Computed values

r²SCAN+rVV10 predicts that the (10-10) surface of NaTl2CrCl6 [P-3m1] (11.9 Å film) has a theoretical energy gap of 2.48 eV.
As measured, In2Te5 (C2/c) has a volume of 35.19 Å³/atom (diffraction). r²SCAN+D3(BJ) gives diindium pentatelluride [C2/m, monoclinic] an average volume per atom of 34.8 Å³ per atom.
PET-OMat-S (machine-learned potential) gives Se_Br (4-fold site) in RbCu2Br3 [Cmcm, orthorhombic] (substitution level 1/12) an energy of substitution of 0.66 eV.
r²SCAN+D3(BJ) predicts that BeHg3Te4 [Amm2] has a formation enthalpy of -0.18 eV per atom.
PBEsol gives a (100)-oriented surface of Y2Sc3GaN6 [C2/m, monoclinic] (20.6 Å thick layer) an ionization potential (IP) of 3.05 eV.
r2SCAN predicts that CdIn2GeAs4 [I-42m, tetragonal] has an average volume per atom of 26.9 Å³ per atom.
r2SCAN gives V_Ir⁰ in SrIr2In9 [P6/mmm, hexagonal] (36-atom cell, μ_i = μ_i(pure element)) an E_f of 1.31 eV.
r2SCAN predicts that MgSc2MnO6 [R-3, rhombohedral] has a formation enthalpy of -3.08 eV per atom.
When VO2 (Pnma) is measured, the volume is 11.21 Å³/atom (diffraction). PBEsol predicts that paramontroseite vanadium dioxide has an average volume per atom of 10.4 Å³ per atom.
EAM (force field) predicts that Zr4CoPt [P4/mcc, tetragonal] has a polycrystalline shear modulus in the Voigt-Reuss-Hill approximation of 28.63 GPa, a polycrystalline Young's modulus (Hill) of 79.99 GPa, an elastic modulus C11 of 152.7 GPa, an elastic modulus C12 of 133.1 GPa, an elastic modulus C13 of 106.9 GPa and an elastic modulus C33 of 168.1 GPa.
HSE06 gives a (110)-oriented surface of SrSc4Ni5 [P4/mmm, tetragonal] (9.0 Å thick layer) a DOS near E_F (about ±0.2 eV) of 0.516 states/eV per atom.
N12 predicts that V_La⁰ (site 1 of 4) in H-type lanthanum disilicate (44-atom cell, μ_i = μ_i(pure element)) has an E_f of 14.58 eV.
PET-MAD-S 1.6+D3(BJ) (machine-learned potential) gives zinc cyanamide [R-3m, rhombohedral] an elastic modulus C44 of 16.49 GPa and a VRH Poisson's ratio of 0.364.
Experimentally, undoped Al0.25Ga0.25In0.5P (alloy, F-43m) has a band gap of 2.25 eV (disordered alloy, at direct-indirect crossover composition). r²SCAN+rVV10 predicts that S_P (site 3 of 8) in In2GaAlP4 [Pm, monoclinic] (substitution level 1/16) has a theoretical largest eigenvalue gap in the neighborhood of the Fermi level of 1.133 eV and a theoretical energy gap between occupied and unoccupied states of 0.000 eV.
optB88-vdW predicts that W_Nb in Nb3Rh [Pm-3n, cubic] (dopant: W, 8.33%) has a DOS near E_F (about ±0.4 eV) of 0.971 states/eV per atom.
r2SCAN predicts that V_Nb⁰ in Zr2NbAu [P4/mmm, tetragonal] (32-atom cell, μ_i = μ_i(pure element)) has an E_f of 1.69 eV.